{"compound": "Al2Ga2B3As7", "space_group": "I-4m2, No. 119", "method": "GGA-PBEsol", "calculated Eg^dir [eV]": 0.556}
{"compound": "hexagonal rubidium antimonide", "space_group": "P63/mmc, No. 194", "system": "uniaxial strain ε = -3% along [1-100]", "method": "GGA-PBEsol", "remark": "doubtful: the gap is so narrow that the bands may be crossed or inverted", "calculated Eg^dir [eV]": 0.253, "lab value": "Rb3Sb (cubic, Li3Bi type, Fm-3m): band gap = 1.0 eV (p-type)"}
{"compound": "Al2Ga3InN6", "space_group": "Pm, No. 6", "system": "+2% axial strain along [010] at fixed cross-section", "method": "HSE06@PBE", "calculated Eg^dir [eV]": 2.647}
{"compound": "AlGa2As3", "space_group": "P3m1, No. 156", "system": "under biaxial strain of -1.5% in the (0001) plane", "method": "GGA-PBEsol", "calculated Eg^dir [eV]": 0.804}
{"compound": "magnesium oxide", "space_group": "P42/mnm, No. 136", "system": "at the lattice parameters of ZnO", "method": "r²SCAN+rVV10", "calculated Eg^dir [eV]": 4.264, "lab value": "unstrained MgO (Fm-3m): band gap = 7.7 eV (approximate)"}
{"compound": "ordered Sn0.5Ge0.25Si0.25O2", "space_group": "Cmmm, No. 65", "system": "biaxially strained by -1.5% in the (010) plane, cell otherwise fixed", "method": "PBE0@PBE", "calculated Eg^dir [eV]": 4.486}
{"compound": "ordered Sc0.5In0.5N", "space_group": "C2/m, No. 12", "system": "uniaxial strain ε = -0.8% along [001]", "method": "DFT-LDA", "calculated Eg^dir [eV]": 1.178}
{"compound": "Zn3S2Se", "space_group": "C222", "system": "+2.4% uniaxial strain along [010]", "method": "HSE06@PBE", "calculated Eg^dir [eV]": 1.854}
{"compound": "elpasolite cesium silver antimony chloride", "system": "biaxially strained by +3% in the (001) plane, cell otherwise fixed", "method": "GGA-PBEsol", "calculated Eg^dir [eV]": 2.257}
{"compound": "β-Ge3N4", "space_group": "P63/m", "system": "started as P63", "method": "PBE0", "calculated Eg^dir [eV]": 3.980}
{"compound": "cubic perovskite BiAlO3", "space_group": "Pm-3m, No. 221", "method": "HSE06+D3(BJ)", "calculated Eg^dir [eV]": 2.943}
{"compound": "WS2", "space_group": "P63/mmc", "system": "-3% biaxial strain in the (0001) plane, other dimensions held", "method": "DFT-LDA", "calculated Eg^dir [eV]": 2.067, "lab value": "WS2 (P63/mmc): smallest direct gap = 1.97 eV (roughly, as the A exciton's energy, at an unstated temperature, by spectroscopic ellipsometry, on exfoliated multilayer flakes)"}
{"compound": "W2PbBaO8", "space_group": "I-4, No. 82", "method": "HSE06@PBE", "calculated Eg^dir [eV]": 5.303}
{"compound": "t-zirconia", "system": "under biaxial strain of -3% in the (001) plane", "method": "GW (G0W0 from PBEsol)", "calculated Eg^dir [eV]": 5.982, "lab value": "ZrO2 (tetragonal, P42/nmc): smallest direct gap = 5.87 eV (film, nanostructure, 5 nm layers in Al2O3 nanolaminate, Al2O3 absorption subtracted, optical transmission and reflection)"}
{"compound": "ordered W0.5Mo0.5Se0.25S1.75", "space_group": "Cm, No. 8", "method": "PBE+D3(BJ)", "calculated Eg^dir [eV]": 1.286}
{"compound": "SnHfPb2O6", "space_group": "P4mm, No. 99", "method": "revPBE", "calculated Eg^dir [eV]": 2.751}
{"compound": "GeSSe", "system": "nanosheet", "method": "GGA-PBE", "remark": "doubtful: the gap is so narrow that the bands may be crossed or inverted", "calculated Eg^dir [eV]": 0.735}
{"compound": "In2Zn3Si3N8", "space_group": "Pm, No. 6", "method": "GGA-PBEsol", "calculated Eg^dir [eV]": 0.663}
{"compound": "matlockite-type CaFCl", "method": "HSE06@PBE", "calculated Eg^dir [eV]": 7.404}
{"compound": "ordered InSe0.75S0.25", "space_group": "P3m1, No. 156", "method": "HSE06@PBE", "calculated Eg^dir [eV]": 1.163}
{"compound": "Ba4HfZrPb2O12", "space_group": "P4/mmm", "method": "GGA-PBE", "calculated Eg^dir [eV]": 0.288}
{"compound": "MgZn5O6", "space_group": "P31m", "method": "GGA-PBE", "calculated Eg^dir [eV]": 1.124}
{"compound": "Sc2GaLaO6", "space_group": "R3, No. 146", "method": "vdW-DF-cx", "calculated Eg^dir [eV]": 4.361}
{"compound": "Al2GaSb3", "space_group": "Imm2, No. 44", "method": "HSE06@PBE", "calculated Eg^dir [eV]": 1.595}
{"compound": "ottemannite tin sesquisulfide", "space_group": "Pnma, No. 62", "system": "under biaxial strain of +2% in the (010) plane", "method": "rVV10", "calculated Eg^dir [eV]": 0.717}
{"compound": "ordered HfGe0.5Si0.5O4", "space_group": "I-4, No. 82", "method": "PBE0@PBE", "calculated Eg^dir [eV]": 7.487}
{"compound": "GaAl2B3N6", "space_group": "Cm", "system": "+3% uniaxial strain along [100], other dimensions held", "method": "HSE06@PBE", "calculated Eg^dir [eV]": 5.314}
{"compound": "zirconium nitride iodide", "space_group": "R-3m, No. 166", "system": "under biaxial strain of -1.5% in the (0001) plane", "method": "rev-vdW-DF2", "calculated Eg^dir [eV]": 1.721}
{"compound": "ZB indium phosphide", "system": "under biaxial strain of -1% in the (001) plane", "method": "GW (G0W0 from PBEsol)", "calculated Eg^dir [eV]": 1.199, "lab value": "unstrained InP (zincblende, F-43m): band gap = 1.34 eV (300 K, direct)"}
{"compound": "ordered SrZr0.5Ti0.5O3", "space_group": "Pmm2, No. 25", "method": "HSE", "calculated Eg^dir [eV]": 4.024}
{"compound": "β-silicon nitride", "system": "under biaxial strain of +1.6% in the (0001) plane", "method": "GGA-PBE", "calculated Eg^dir [eV]": 4.628, "lab value": "unstrained Si3N4 (cubic spinel, Fd-3m): band gap = 4.8 eV (powder, soft X-ray absorption and emission spectroscopy)"}
{"compound": "Zn5Se4Te", "space_group": "I-4m2", "system": "+4.5% shear strain between [110] and [001]", "method": "revTPSS", "calculated Eg^dir [eV]": 1.140}